First-principles data

Ga2PAs [F-43m], neutral phosphorus on the gallium site (P_Ga) (next to 2 As and 2 P), supercell size: 32 atoms, reference: pure elements
functional: revPBE
remark: doubtful: it includes the strain energy of another functional's geometry
E_form: 2.50 eV

elemental tin (Sn) [Imma]
functional: PBE
lattice constant a: 5.762 Å
unit-cell edge length b: 6.058 Å
cell length c: 3.228 Å
mass density: 6.998 g/cm³
mean distance to the closest neighbouring atom: 3.066 Å
min. internuclear distance: 3.066 Å
experiment: Sn (β (white), I41/amd): density = 7290 kg/m³ (293 K)

Na3YCl6 [R-3], (11-20) surface, 14.1 Å film
functional: HSE06@PBE
calculated min. direct gap: 6.073 eV

Ge3SiO8 [Pmmm]
functional: PBE
E_f: -1.84 eV per atom

LiAg3C2O6 [P1]
functional: SevenNet-0 (machine-learned potential)
remark: doubtful: the cell and its end members may not have kept one structure
E_mix (ref. Ag2CO3 and Li2CO3, both P21/m): 18.76 meV/atom

(100)-oriented GaAlP2 surface [Pmn21], slab thickness = 5.8 Å
functional: rSCAN
electron affinity: 4.59 eV

(11-20)-oriented GaAlNAs surface [R3m], slab thickness = 7.1 Å
functional: PBE
surface energy per unit area: 0.07 J/m^2

WMoSe4 [P-6m2], chromium incorporated on the molybdenum sublattice (Cr_Mo), 1/4 substitution
functional: PBE
remark: doubtful: it includes the strain energy of another functional's geometry
substitution energy: 0.85 eV

(10-10)-oriented TiCrC2 surface [R-3m], slab thickness = 3.4 Å
functional: PBE
remark: doubtful
surface energy per unit area: 2.60 J/m^2

Sc2SeTe2, 2D form
functional: PBEsol
remark: doubtful
E_vac − E_VBM: 5.33 eV

Al5PAs2Sb2 [Cm], tin incorporated on the antimony sublattice (Sn_Sb) (site 1 of 2), 1/6 substitution
functional: PBE
remark: doubtful
total spin magnetic moment of the cell: 0.332 μ_B
max. atomic spin moment ms: 0.029 μ_B

(110)-oriented bcc elemental potassium surface, slab thickness = 18.7 Å
functional: r²SCAN
remark: doubtful: it includes the strain energy of another functional's geometry
surface energy per unit area: 0.11 J/m^2
experiment: K (Im-3m): mean surface energy = 0.12 J/m²

Ge2SbGaTe5 [P3m1], mercury incorporated on the antimony sublattice (Hg_Sb), 1/4 substitution
functional: rev-vdW-DF2
lattice constant a: 4.191 Å
cell length c: 16.66 Å
average of the 6 shortest interatomic distances from the doping site: 3.098 Å
relative change in mean atomic volume: -0.816 %

(110)-oriented zinc-blende scandium(III) nitride surface, slab thickness = 6.8 Å
functional: HSE06
electron affinity: 1.81 eV

zinc(II) fluoride (ZnF2) [Pbcn], neutral fluorine vacancy (V_F), 24-atom cell, F-rich growth conditions
functional: SevenNet-0+D3(BJ) (machine-learned potential)
E_form: 4.40 eV

Li2CaSi [P4/mmm]
functional: PBE
Fermi-surface average of vF: 3.682 10⁵ m/s

NiAg3, (111) surface slab, ca. 9 Å thick, outermost silver exchanged for platinum
functional: PBEsol
net spin moment: 0.19 Bohr magnetons per atom

PdCoIr2Si8 [Cmmm], platinum incorporated on the iridium sublattice (Pt_Ir), 1/4 substitution
functional: AM05
electronic DOS in a window of about ±0.4 eV centered on the Fermi energy: 0.230 states/eV per atom

ZrVP [Pnma]
functional: PBE
electronic DOS in a window of about ±0.4 eV centered on the Fermi energy: 0.511 states/eV per atom

Ti2InC [P63/mmc], (11-20) surface, 7.8 Å film
functional: PET-MAD-S 1.6 (machine-learned potential)
surface energy per unit area: 2.33 J/m^2

LaGd3O6 [Pm], arsenic incorporated on the oxygen sublattice (As_O) (site 1 of 6), 1/18 substitution
functional: r²SCAN
remark: doubtful: it includes the strain energy of another functional's geometry
substitution energy: 6.25 eV

HfMo2Nb2C5 [Imm2]
functional: LDA (VWN)
electronic DOS in a window of about ±0.4 eV centered on the Fermi energy: 0.451 states/eV per atom

Pt2GeSi, (010) surface slab, around 12 Å in thickness, indices relative to the ordered structure's axes, outermost Ge exchanged for Sn
functional: PBE
electronic DOS in a window of about ±0.2 eV centered on the Fermi energy: 0.410 states/eV per atom

In2SeS [Pmn21]
functional: PBEsol
elastic Debye temperature θD: 210.8 K

Be2AlGa3O8 [Pm]
functional: MACE-MPA-0 (machine-learned potential)
polycrystalline shear wave velocity: 3.739 km/s
elastic Debye temperature θD: 554.8 K

ScAlSi2O7 [C2]
functional: r²SCAN
calculated VBM–CBM gap: 5.18 eV

(100)-oriented alpha-cristobalite silicon(IV) oxide surface, slab thickness = 10.0 Å
functional: SCAN
remark: doubtful: it includes the strain energy of another functional's geometry
surface energy per unit area: 2.26 J/m^2
experiment: SiO2 (amorphous, fused silica): mean surface energy = 0.3 J/m² (approximate, solid-vapour)

(010)-oriented InSc2BN4 surface [Cm], slab thickness = 8.6 Å
functional: PBEsol
mean distance to the closest neighbouring atom: 1.770 Å
vertical distance between the film's topmost and bottommost nuclei: 7.130 Å
min. internuclear distance: 1.455 Å

(010)-oriented RbKRe4As4 surface [C2/m], slab thickness = 7.9 Å
functional: PBEsol
electronic DOS in a window of about ±0.2 eV centered on the Fermi energy: 0.723 states/eV per atom

Li3AuH4O4 [Cm]
functional: MACE-MPA-0+D3(BJ) (machine-learned potential)
volume per atom: 9.0 Å³/atom

SnGe [P63mc], (10-10) surface, 7.5 Å film, hydrogen-capped
functional: r²SCAN
electron affinity: 3.60 eV

α-bismuth trioxide [P21/c]
functional: PBEsol
lattice constant a: 5.864 Å
unit-cell edge length b: 8.072 Å
cell length c: 7.405 Å
mass density: 9.535 g/cm³
mean distance to the closest neighbouring atom: 2.181 Å
lattice angle β of the conventional cell: 112.2 °
experiment: a = 5.849, b = 8.164, c = 7.504 Å (alpha, monoclinic, 300 K, synchrotron powder XRD, on the paper's own axes), density = 9 g/cm³ (bismite)